Q: What does r²SCAN give for trigonal Cr2S3 in P-31c?
A: The highest mode slope is 5.6 cm-1/GPa, the highest mode Gruneisen parameter is 1.07, the least Gruneisen parameter of modes from 50 cm-1 is 0.0 and the bulk modulus is 74 GPa.

Q: What does r2SCAN+rVV10 give for 4H-NbSe2 in P-6m2?
A: The highest mode slope is 4.3 cm-1/GPa, the highest mode Gruneisen parameter is 0.49, the least Gruneisen parameter of modes from 50 cm-1 is 0.12 and the bulk modulus is 35 GPa.
Experiment gives NbSe2 (P63/mmc) a bulk modulus of 41 GPa.

Task: estimate the r2SCAN+rVV10 result for monoclinic As2Se2S in C2/m.
Answer: highest mode slope -13.7 cm-1/GPa, highest mode Gruneisen parameter -0.82, least Gruneisen parameter of modes from 50 cm-1 -0.82 and bulk modulus 20 GPa

Q: What does r²SCAN give for monoclinic AuSbO3 in C2/m?
A: The highest mode slope is 8.1 cm-1/GPa, the highest mode Gruneisen parameter is 0.84, the least Gruneisen parameter of modes from 50 cm-1 is -1.4 and the bulk modulus is 73 GPa.

Q: What does r²SCAN give for brookite (TiO2)?
A: The highest mode slope is 5.1 cm-1/GPa, the highest mode Gruneisen parameter is 1.29 and the bulk modulus is 216 GPa.
Experimentally, TiO2 (rutile, P42/mnm) has a bulk modulus of 211.5 GPa (adiabatic).

Task: estimate the r²SCAN result for Ga8As7P in F-43m.
Answer: highest mode slope 6.5 cm-1/GPa, highest mode Gruneisen parameter 1.43, least Gruneisen parameter of modes from 50 cm-1 -1.0 and bulk modulus 74 GPa

Task: estimate the r2SCAN+rVV10 result for rock-salt LaS in Fm-3m.
Answer: highest mode slope 5.3 cm-1/GPa, highest mode Gruneisen parameter 1.77, least Gruneisen parameter of modes from 50 cm-1 1.77 and bulk modulus 87 GPa
When it is measured, the bulk modulus is 89 GPa.

Task: estimate the r²SCAN result for SrSn(PO4)2 in C2/c.
Answer: highest mode slope 4.6 cm-1/GPa, highest mode Gruneisen parameter 0.26, least Gruneisen parameter of modes from 50 cm-1 -0.2 and bulk modulus 67 GPa

Q: What does r²SCAN give for orthorhombic Y2TeO6 in P2_12_12_1?
A: The highest mode slope is 5.8 cm-1/GPa, the highest mode Gruneisen parameter is 1.08, the least Gruneisen parameter of modes from 50 cm-1 is 0.16 and the bulk modulus is 141 GPa.

Task: estimate the r²SCAN result for CsCl-type VMn.
Answer: highest mode slope 3.0 cm-1/GPa, highest mode Gruneisen parameter 1.06, least Gruneisen parameter of modes from 50 cm-1 1.06 and bulk modulus 90 GPa

Task: estimate the r²SCAN result for pseudowollastonite-type SrGeO3 in C2/c.
Answer: highest mode slope 6.9 cm-1/GPa, highest mode Gruneisen parameter 0.53, least Gruneisen parameter of modes from 50 cm-1 0.07 and bulk modulus 68 GPa
Experiment gives SrGeO3 (Pm-3m) a bulk modulus of 203 GPa (powder, synchrotron X-ray diffraction at 22-55 GPa).

Q: What does r2SCAN+U give for cubic Rb2MnF6 in Fm-3m?
A: The highest mode slope is 3.7 cm-1/GPa, the highest mode Gruneisen parameter is 0.13, the least Gruneisen parameter of modes from 50 cm-1 is 0.12 and the bulk modulus is 21 GPa.